* RuPt2 in Immm: r²SCAN-L calculated band gap 0.00 eV
* Sc2Te2Se in Cc: revTPSS volume 28.0 Å³/atom
* orthorhombic Sr6SiGeO2 in #44, under 1 GPa pressure: rev-vdW-DF2 (remark: doubtful: the cell isn't fully relaxed) calculated smallest direct gap 0.051 eV
* tetragonal Ta2Se in #129, under uniaxial strain of -0.8% in the [110] direction: HSE06+D3(BJ) volume 17.2 Å³/atom; vs lab value: unstrained Ta2Se (P4/nmm): volume 18.67 Å³/atom (diffraction)
* LiAl3As2Se2 in P-4m2: PBEsol elastic constant C13 36.60 GPa, elastic constant C33 68.42 GPa, elastic constant C44 25.32 GPa, Poisson's ratio (Hill average) 0.292, longitudinal speed of sound in a polycrystal 4.859 km/s, transverse speed of sound in a polycrystal 2.632 km/s
* orthorhombic Ca2Mg2AsS2Cl in #44: r2SCAN energy of formation -1.77 eV/atom
* tetragonal Tl4Cu3AgS4 in #121: r²SCAN+rVV10 volume 21.1 Å³/atom
* rhombohedral KBa2InBr6 in #146: HSE06 calculated band gap 4.53 eV
* tetragonal In2CS in #122: r2SCAN (remark: doubtful) mean electronic relative permittivity 8.166, long-wavelength refractive index (mean over directions) 2.858
* monoclinic ordered Sc0.25Al0.75N in #6: RPA@r²SCAN energy of formation -1.58 eV/atom
* monoclinic V3S2Se3Te in #8: HSE06+D3(BJ) largest spin moment on one atom 1.150 μB
* Hg2SnPbP4 in I-4: PBEsol energy of formation 0.10 eV/atom
* rhombohedral GaTe in #166: MS2 calculated smallest direct gap 0.860 eV; vs lab value: GaTe (P63/mmc): smallest direct gap 1.45 eV (film, optical transmission)
* trigonal NaLiZnTe2 in #156: SevenNet-l3i5 (machine-learned potential) elastic constant C44 6.35 GPa, Poisson's ratio (Hill average) 0.319, longitudinal speed of sound in a polycrystal 2.979 km/s, transverse speed of sound in a polycrystal 1.536 km/s, elastic Debye temperature 170.5 K
* ZnHfN2 in I41/amd: HSE06 calculated band gap 2.04 eV
* rhombohedral TiF in #166, under 3 GPa pressure: HSE06+D3(BJ) density of states within about 0.2 eV of the Fermi level 0.211 states/eV per atom, mean Fermi velocity 1.412 10⁵ m/s
* monoclinic HfSnSi2CGe3 in #8: HSE06 lowest optical phonon at the zone centre (negative if imaginary) 47.29 cm⁻¹
* tetragonal Be2SnGeP4 in #82, under biaxial strain of -1.5% in the (001) plane: HSE06 strain normal to the (001) plane 1.078 %
* hexagonal Zr2InZn6 in #191: PET-OMAD-S (machine-learned potential) elastic constant C44 39.27 GPa, Poisson's ratio (Hill average) 0.318, longitudinal speed of sound in a polycrystal 4.223 km/s, transverse speed of sound in a polycrystal 2.183 km/s, elastic Debye temperature 284.0 K
* tetragonal HfSeH2 in #107: PET-OMat-S (machine-learned potential) elastic constant C44 67.14 GPa, Poisson's ratio (Hill average) 0.188, longitudinal speed of sound in a polycrystal 4.578 km/s, transverse speed of sound in a polycrystal 2.837 km/s, elastic Debye temperature 397.3 K
* monoclinic Cu2CdSnSSe3 in #8: HSE06 energy of formation -0.51 eV/atom
* LiSr2AuO4 in P4/mmm: r2SCAN static permittivity 12.9
* orthorhombic Ba2TaNO3 in #63: r2SCAN (remark: doubtful) mean electron mass 0.32 m_e
* monoclinic Sr2PdIn3 in #8: HSE06 density of states within about 0.2 eV of the Fermi level 0.273 states/eV per atom